[DFT (PBE)] CoCuGe2 [Pmn21], -0.5% biaxial strain in the (100) plane: density of states within about 0.2 eV of the Fermi level = 0.394 states/eV per atom
[RPBE] BaSrHfZrO6 [P2/m], pressurized to 4 GPa (remark: doubtful): hole mass (harmonic mean over directions) = 1.441 m_e
[EAM (force field)] C15 ZrMo2 [Fd-3m], -1.6% strain applied along the [110] axis: volume = 18.0 Å³ per atom [measured: unstrained ZrMo2 (Fd-3m): volume 17.92 Å³/atom (diffraction)]
[DFT (PBEsol)] Sn3N4 (tin(IV) nitride) [P31c]: lowest optical phonon at the zone centre (negative if imaginary) = 57.94 cm⁻¹
[DFT (r2SCAN)] Sr2TiSnO6 [P4/mmm] (remark: doubtful: it includes the strain energy of another functional's geometry): formation energy = -2.99 eV per atom
[rVV10] InAl2P3 [P3m1]: volume = 20.2 Å³ per atom
[DFT (r2SCAN)] In2AgCu [P-6m2]: density of states within about 0.2 eV of the Fermi level = 0.325 states/eV per atom, mean Fermi velocity = 10.36 10⁵ m/s
[DFT (PBE)] Ga3TeSeS, sheet, +3% biaxial strain in its plane: mean electron effective mass = 0.17 electron masses
[DFT (PBEsol)] 3C-silicon carbide: mean electronic relative permittivity = 7.042, long-wavelength refractive index (mean over directions) = 2.654, birefringence (extraordinary less ordinary index) = 0.000 [measured: electronic permittivity 6.52 (3C, index squared extrapolated to zero photon energy, refractive index extrapolation), refractive index 2.647 (β, at 589 nm); SiC (phase not stated): size of the birefringence 0.043 (visible)]
[DFT (PBE)] AgAl [P-6m2]: density of states within about 0.2 eV of the Fermi level = 0.247 states/eV per atom, mean Fermi velocity = 10.22 10⁵ m/s
[DFT (PBEsol)] Y-123 (YBa2Cu3O7), (001)-plane biaxial strain: +0.5%: calculated band gap = 0.00 eV
[PET-OMat-S (machine-learned potential)] ordered Zr0.5Ti0.5Si [Pmn21], -1.5% strain applied along the [100] axis: energy relative to the unstrained cell = 1.820 meV/atom, uniaxial stress, positive in tension = -2.403 GPa
[RPBE] Hf6ZrN7 [C2/m], +2.4% biaxial strain in the (001) plane: density of states within about 0.4 eV of the Fermi level = 0.326 states/eV per atom
[DFT (PBEsol)] NbMo [Cmmm]: lowest optical phonon at the zone centre (negative if imaginary) = 195.6 cm⁻¹
[DFT (PBEsol)] CaPbO3 [Pm-3m]: density = 6.630 g/cm³, mean distance to the nearest neighbour = 2.273 Å, lattice constant a = 4.197 Å, mean distance from the Ca site to its 12 nearest neighbours = 2.968 Å
[DFT (PBE)] Ga3P2As [I-4m2]: calculated smallest direct gap = 1.054 eV